Within r2SCAN, Cu2CN2 (space group No. 139) (under biaxial strain of -0.75% in the (100) plane) is found to have a calculated Eg (direct) of 1.333 eV.
Sr2HfZrO6 (space group Fm-3m) (at 5 GPa) was studied in TPSS, where its calculated Eg (direct) equals 3.671 eV.
h-BN (space group P63/mmc) (+2.4% biaxial strain in the (0001) plane) was studied in GW (G0W0 from PBE), where its calculated Eg (direct) equals 4.936 eV. As measured, BN (hexagonal (layered), P63/mmc) has a smallest direct gap of 6.42 eV (film, 300 K, photocurrent excitation spectroscopy).
A freestanding sheet of Ga2Te2ClI (biaxial in-plane strain ε = +3%) was studied in HSE03, where its calculated Eg (direct) equals 2.359 eV.
Sc2GaAlO6 (space group P-6m2) (-1.2% biaxial strain in the (0001) plane) was studied in HSE06, where its calculated Eg (direct) equals 5.184 eV.
Within GW (G0W0 from PBE), yttria (space group No. 191) (starting from the P321 structure) is found to have a calculated Eg (direct) of 3.869 eV. Experiment gives Y2O3 (cubic, Ia-3) a band gap of 5.6 eV.
BC2N (space group No. 25) was studied in HSE06@PBE, where its calculated Eg (direct) equals 3.098 eV.
Within HSE06@PBE, ZnHgMgTe3 (space group No. 8) is found to have a calculated Eg (direct) of 1.571 eV.
hexagonal lanthanum bromide (under biaxial strain of -1.2% in the (0001) plane) was studied in vdW-DF2, where its calculated Eg (direct) equals 2.607 eV. In the lab, unstrained LaBr3 (P63/m) shows a band gap of 5.3 eV.
B1 gallium nitride was studied in PBE+D3, where its calculated Eg (direct) equals 2.631 eV. As measured, GaN (2H, P63mc) has a band gap of 3.39 eV (direct).
Within HSE06@PBE, boehmite (HAlO2) (space group No. 36) is found to have a calculated Eg (direct) of 7.228 eV.
wurtzite aluminum antimonide (space group No. 186) was studied in PBE, where its calculated Eg (direct) equals 1.009 eV. In experiments on AlSb (F-43m), the smallest direct gap is 2.39 eV (extrapolated to 0 K).
Within HSE06@PBE, a freestanding sheet of WSSe is found to have a calculated Eg (direct) of 2.423 eV.
InSc5N6 (space group No. 10) (under biaxial strain of +2.4% in the (001) plane) was studied in PBEsol, where its calculated Eg (direct) equals 0.364 eV.
Zr2CaBaO6 (space group No. 123) was studied in GW (G0W0 from PBEsol), where its calculated Eg (direct) equals 5.183 eV.
PbAg2GeSe4 (space group No. 82) (+2% strain applied along the [110] axis) was studied in HSE06@PBE, where its calculated Eg (direct) equals 1.613 eV.
Within HSE06, GeSi11 (space group No. 25) (+2% strain applied along the [010] axis) is found to have a calculated Eg (direct) of 1.002 eV.
SnCdGe2O4 (space group No. 8) was studied in rev-vdW-DF2, where its calculated Eg (direct) equals 1.148 eV.
Within PBEsol, lanthanum tantalate (space group No. 119) (+0.5% strain applied along the [110] axis) is found to have a calculated Eg (direct) of 2.936 eV.
cubic indium nitride was studied in HSE06, where its calculated Eg (direct) equals 0.362 eV. Measurements on it find a band gap of 0.61 eV (zincblende, direct).
Within vdW-DF-cx, AlB5N4P2 (space group P3m1) is found to have a calculated Eg (direct) of 0.515 eV.
AlGa2Sc3N6 (space group No. 8) (external pressure of 4 GPa) was studied in HSEsol, where its calculated Eg (direct) equals 3.244 eV.
ZrHfMgBaO6 (space group No. 47) was studied in PBE0, where its calculated Eg (direct) equals 4.174 eV.
Zn3SeTe2 (space group No. 119) was studied in PBE, where its calculated Eg (direct) equals 0.996 eV.